## CsTl2F3 (Cmcm)
HSEsol results
computed band gap: 4.31 eV

## BaCr2OS2 (P4/mmm)
DFT-r2SCAN results
magnetic moment: 0.00 μB/atom

## CsAgSiAs2 (Cccm)
DFT-r2SCAN results
computed band gap: 0.85 eV

## LaAsSe (Pnma)
r2SCAN+rVV10 results
magnetic moment: 0.00 μB/atom

## Gd2GeI2 (P-3m1)
r2SCAN+rVV10 results
formation energy: -1.39 eV/atom

## K2NaMnH5 (I4/mcm)
DFT-r2SCAN results
formation energy: -0.17 eV/atom

## Cu2S (Fm-3m)
DFT-PBE results
volume: 14.5 Å³/atom
measured: Cu2S (P43212): volume 15.02 Å³/atom (diffraction)

## LiMn3Fe2S6 (C2), transition: Curie
r2SCAN linear response, Monte Carlo results
Curie temperature by linear response: 451 K